DFT results

At the PBEsol level, Mn in R-3m, No. 166 (+1% biaxial strain in the (0001) plane) shows an atomic volume of 10.5 A^3/atom. In the lab, unstrained Mn (I-43m) shows a volume of 12.21 Å³/atom (298 K, diffraction). According to PBEsol, KIrSe2 in R-3m, No. 166 has an atomic volume of 22.3 A^3/atom. According to HSE06, YScAg3 in Cmcm, No. 63 has an atomic volume of 21.1 A^3/atom. According to PET-OMAD-S (machine-learned potential), Ca2AuSb in Fm-3m, No. 225 has an atomic volume of 25.2 A^3/atom.